(11$\bar{2}$0)-oriented hcp nickel surface, thickness t = 5.0 Å by PBE → mean distance to the nearest neighbour 2.403 Å, distance between the film's outermost nuclei 3.519 Å, shortest distance between two atoms 2.403 Å
Al1 Ga2 N3 [Cm] by HSE06@PBE → calculated widest gap near the Fermi level 3.908 eV, calculated gap between filled and empty levels 3.908 eV; vs lab value: Al1 Ga2 N3 (alloy, P63mc): band gap 4.09 eV (film, photoluminescence peak)
gallium(III) arsenide (GaAs), (110) surface, thickness t = 16.1 Å by HSEsol → calculated smallest direct gap 1.626 eV; vs lab value: bulk GaAs (sphalerite, F-43m): band gap 1.43 eV (at Γ)
BiS2 [C2/m], (001) surface, 4.4 Å film by TPSS → calculated smallest direct gap 1.706 eV